First-principles data

compound  space group  system  method  remark  highest optical phonon frequency at Γ [1/cm]  experimental value
cubic BAs  F-43m  -  PBEsol  without LO-TO splitting  695  highest zone-centre phonon 698 cm⁻¹ (zinc blende, single crystal, 294 K, Raman spectroscopy)
AlRu2Ta  P4/mmm  -  SevenNet-0 (machine-learned potential)  without LO-TO splitting  250  -
Ag2SrSi2  I4/mmm  -  PET-OMAD-S (machine-learned potential)  without LO-TO splitting  410  -
HgNa2S2  I4/mmm  -  PBEsol  without LO-TO splitting  371  -
NiRuZrSi2  I-4m2  -  SevenNet-0 (machine-learned potential)  without LO-TO splitting  475  -
Li2SiO3  Cmc21  -  PET-OMAD-S (machine-learned potential)  without LO-TO splitting  1006  -
AlB2-type TaB2  P6/mmm  external pressure of 6 GPa  PBE  without LO-TO splitting  814  -
V3CdN  Pm-3m  -  PET-OMat-S (machine-learned potential)  without LO-TO splitting  631  -